V2PdCuS4 [P-3m1] by HSE06 (remark: doubtful: it includes the strain energy of another functional's geometry) => E_form -0.8 eV atom⁻¹
wurtzite InN [P63mc], -0.8% uniaxial strain along [11-20] by PET-MAD-S 1.6 (machine-learned potential) (remark: without LO-TO splitting) => highest-frequency Γ mode without LO–TO splitting 573 cm^-1; vs measured: InN (F-43m): highest zone-centre phonon 457 cm⁻¹ (film, Raman scattering)